Benchmark for CsLu7Se11 (Cmce)

### Volume
| source | value | notes |
|---|---|---|
| LAK | 29.42 Å³/atom | calculated |
| PBEsol | 27.51 Å³/atom | calculated |
| PBE0 | 28.96 Å³/atom | calculated |
| optB86b-vdW | 28.1 Å³/atom | calculated |
| r²SCAN | 28.51 Å³/atom | calculated |
| r²SCAN+rVV10 | 27.93 Å³/atom | calculated |
| revPBE | 30 Å³/atom | calculated |
| HSE06 | 28.98 Å³/atom | calculated |
| HSE06+D3 | 27.33 Å³/atom | calculated |
| SCAN | 28.16 Å³/atom | calculated |
| MS2 | 28.12 Å³/atom | calculated |
| LDA | 26.46 Å³/atom | calculated |
| PBE | 29.05 Å³/atom | calculated |
| B3LYP | 30.25 Å³/atom | calculated |
| lab | 28.19 Å³/atom | 293 K, diffraction |